Measurements on CoFe (Pm-3m) find an ordered moment of 2.9 μB (for Fe, ordered alloy, neutron diffraction and magnetometer). We ran r²SCAN on CoFe [Cmmm] and found that its density of states within about 0.2 eV of the Fermi level is 0.510 states/eV per atom, its mean Fermi velocity is 5.532 10⁵ m/s, its spin polarisation near the Fermi level is -49.45 % and its largest spin moment on one atom is 2.789 μB.

When Ge3 N8 Sn3 [C2, monoclinic] (-0.5% uniaxial strain along [100]) is calculated with HSE06@PBE, the calculated band gap is 1.8 eV.

When La2 O6 Pb1 Ti1 [R-3, rhombohedral] is calculated with PBE+U, the calculated band gap is 2.3 eV.

When AlB2-type titanium diboride is calculated with SevenNet-0 (machine-learned potential) (remark: without LO-TO splitting), the highest zone-center phonon frequency is 788 cm⁻¹.

When t-lanthanum niobate (+1% biaxial strain in the (001) plane) is calculated with PBE, the energy relative to the unstrained cell is 1.776 meV/atom and the mean in-plane stress, positive in tension is 2.149 GPa.

We ran PET-MAD-S 1.6 (machine-learned potential) on Nb2AlN3 [C2/m] and found that its bulk modulus is 269 GPa.

We ran PBE on CuCoNi2Al4 [Pmmm] (-1% uniaxial strain along [010]) and found that its density of states within about 0.2 eV of the Fermi level is 0.469 states/eV per atom.

We ran PET-MAD-S 1.6 (machine-learned potential) on In1 Ir4 Li1 O8 [F-43m, cubic] (-2% biaxial strain in the (001) plane) and found that its volume is 12 Å³ per atom.

When Ba1 Hf2 S6 Sr1 [P-6m2, hexagonal] is calculated with HSE06, the calculated smallest direct gap is 0.811 eV.

We ran PBEsol+SOC on Ba1 O6 Sr1 Zr2 [P4/mmm, tetragonal] (at 6 GPa) and found that its volume is 14 Å³ per atom.

When Ga1 Mg1 O4 Sc1 [R3m, rhombohedral] is calculated with PBEsol, the static dielectric constant is 15.

We ran revPBE on Cu1 In1 O1 [Aem2, orthorhombic] (-1% uniaxial strain along [100]) and found that its density of states within about 0.4 eV of the Fermi level is 0.189 states/eV per atom, its energy relative to the unstrained cell is 0.031 meV/atom and its uniaxial stress, positive in tension is -0.086 GPa.

Measurements on Cr (Im-3m) at ambient pressure find a density of 7.19 g/cm³ (at STP). Measurements on Cr (bcc, Im-3m) at ambient pressure find a = 2.885 Å. When Cr [Im-3m] (at 9 GPa) is calculated with PBEsol, the lattice constant a is 2.788 Å, the density is 7.968 g/cm³, the mean distance to the nearest neighbour is 2.415 Å, the shortest distance from Cr to its first shell of neighbours is 2.415 Å, the longest distance from Cr to its first shell of neighbours is 2.415 Å and the change in volume is -2.934 %.

When Al4 Cu1 Rh1 [Cmmm, orthorhombic] is calculated with PBEsol, the density of states within about 0.2 eV of the Fermi level is 0.401 states/eV per atom.

When LaSc5Al2O12 [Cm] is calculated with mBJ, the mean electron effective mass is 1.94 electron masses.

We ran CHGNet 0.3.0 (machine-learned potential) on FeCoPt [Imm2] (+2% uniaxial strain along [010]) (remark: doubtful: it relaxed to a cell whose proportions differ from the given one's by over 8%) and found that its volume is 13 Å³ per atom.

In the lab, C2 K2 Pd1 (P-3m1) shows a = 5.109 Å (295 K, synchrotron powder diffraction). We ran PBE on C2 K2 Pd1 [P-3m1, trigonal] and found that its lattice constant a is 5.166 Å, its lattice constant c is 5.285 Å, its density is 2.837 g/cm³, its mean distance to the nearest neighbour is 2.122 Å, its shortest distance from C to its first shell of neighbours is 1.272 Å and its longest distance from C to its first shell of neighbours is 1.272 Å.

We ran r²SCAN on Al1 Ga1 In2 Se6 [R3, rhombohedral] (+3% uniaxial strain along [0001]) and found that its energy relative to the unstrained cell is 6.181 meV/atom and its uniaxial stress, positive in tension is 2.869 GPa.

When rorisite (CaFCl) [P4/nmm, tetragonal] is calculated with HSE06, the calculated smallest direct gap is 7.254 eV.

When Hf1 O4 V1 [P-42_1m, tetragonal] (+1% biaxial strain in the (001) plane) is calculated with MACE-MPA-0 (machine-learned potential), the energy relative to the unstrained cell is 2.319 meV/atom and the mean in-plane stress, positive in tension is 1.315 GPa.

When an ultrathin sheet of Pd1 Pt1 S2 Se2 (-0.8% biaxial strain in its plane) is calculated with PBE (remark: doubtful), the hole mass (harmonic mean over directions) is 1.058 m_e.

We ran PBEsol+U on Mn1 O6 Sr2 Ti1 [Fm-3m, cubic] (remark: not the ground state) and found that its volume is 11 Å³ per atom.

When Ge5 N8 Sn1 [Pm, monoclinic] is calculated with HSE06@PBE, the calculated band gap is 2.9 eV.

When an ultrathin sheet of Sb2 Sn1 Te4 (+1.6% biaxial strain in its plane) is calculated with HSE06, the electron affinity is 4.5 eV.

We ran r²SCAN on In1 O7 Sc1 Zn4 [P6_3/mmc, hexagonal] and found that its bulk modulus is 154 GPa.

We ran r²SCAN on Ag1 Ga1 O1 S1 [R3m, rhombohedral] (remark: doubtful: it includes the strain energy of another functional's geometry) and found that its formation energy is -0.7 eV per atom.

When As2 Pt1 Zn1 [R3m, rhombohedral] is calculated with PW91, the density of states within about 0.2 eV of the Fermi level is 0.562 states/eV per atom and the mean Fermi velocity is 5.390 10⁵ m/s.

When an ultrathin sheet of Bi1 Sb3 Te6 is calculated with SCAN, the electron affinity is 4.3 eV.

When Fe1 Sb2 Sc3 Y3 [Amm2, orthorhombic] is calculated with vdW-DF-C09, the calculated band gap is 0.0 eV.

Measurements on unstrained BP (F-43m) find a volume of 11.77 Å³/atom (diffraction). We ran PBE on cubic boron phosphide (+3% biaxial strain in the (001) plane) and found that its volume is 12 Å³ per atom.

When iron [Fm-3m, cubic] (+1.6% biaxial strain in the (001) plane, other dimensions held) is calculated with EAM (force field), the energy relative to the unstrained cell is 4.231 meV/atom and the mean in-plane stress, positive in tension is 3.377 GPa.

When Cl2 Cu1 I2 Sb1 [P3m1, trigonal] (at 1 GPa) is calculated with PBE+D3(BJ), the volume is 27 Å³ per atom.